Computed values

vdW-DF-C09 run on MnPSe4 in C2/m finished: net spin moment = 0.36 μ_B/atom
vdW-DF-cx run on MgCrSi4O10 in P4/ncc finished: net spin moment = 0.25 μ_B/atom
r²SCAN run on layered lithium chromium oxide, +1.6% strain along [0001], no Poisson relaxation (remark: not the ground state) finished: net spin moment = 0.75 μ_B/atom
MGGAC run on Mn2Fe5Co in P4mm finished: net spin moment = 2.17 μ_B/atom
GGA-PBEsol run on EuFe5 in P6/mmm finished: net spin moment = 2.58 μ_B/atom
HLE17 run on Pt3PdNi4 in P4mm finished: net spin moment = 0.50 μ_B/atom
PBEsol+U run on Li4NpO5 in I4/m finished: net spin moment = 0.10 μ_B/atom
GGA-PBEsol run on chromium(VI) oxide in Pm-3m (remark: not the ground state; doubtful) finished: net spin moment = 0.77 μ_B/atom
r2SCAN+rVV10 run on MnSnSe4 in P2/m, all spins aligned parallel finished: net spin moment = 0.49 μ_B/atom
GGA-PBEsol run on CoNi2Cu2 in Imm2, at the lattice parameters of RuNi2Cu2 finished: net spin moment = 0.52 μ_B/atom
PBEsol+SOC run on MoSe2 in R-3m, on the lattice of SnSe2 finished: net spin moment = 0.12 μ_B/atom
r²SCAN run on Mn7NiN2 in P4/mmm, at the lattice parameters of Mn7PdN2 (remark: doubtful: the run may have ended in a false, metastable or unconverged electronic or spin state) finished: net spin moment = 1.65 μ_B/atom
DD-r2SCANH run on Li2MnCl4 in I-4, all spins aligned parallel finished: net spin moment = 0.71 μ_B/atom
vdW-DF-C09 run on MnIr3Al2 in P-3m1, at 20 GPa finished: net spin moment = 0.67 μ_B/atom
WC run on Fe5PtPdNi3 in Amm2 finished: net spin moment = 1.63 μ_B/atom
EV93 run on MnNbO3 in R-3 finished: net spin moment = 0.80 μ_B/atom
optPBE-vdW run on Fe2CoGe in P4/mmm finished: net spin moment = 1.30 μ_B/atom [expt.: Fe2CoGe (F-43m): saturation moment per atom = 1.25 μB (polycrystal, 5 K, SQUID magnetometry at 5 T)]
GGA-PBEsol run on RuCo6Ag3 in P3m1 finished: net spin moment = 0.91 μ_B/atom
GGA-PBEsol run on LaCr4Se8 in R-3m, ferromagnetic finished: net spin moment = 0.85 μ_B/atom
HSE run on CaCrRh2 in P4/mmm finished: net spin moment = 0.72 μ_B/atom
r²SCAN run on Ca2CrO4 in I4/mmm, ferromagnetic finished: net spin moment = 0.29 μ_B/atom
r²SCAN run on VFe8 in I4/mmm, +0.75% biaxial strain in the (001) plane (remark: doubtful) finished: net spin moment = 1.92 μ_B/atom
GGA-PBEsol run on CrBi4Te7 in C2/m, +0.8% biaxial strain in the (010) plane finished: net spin moment = 0.33 μ_B/atom
HSE run on Fe3CoPtNi7 in Pmmm, +1% isotropic strain within the (001) plane finished: net spin moment = 1.50 μ_B/atom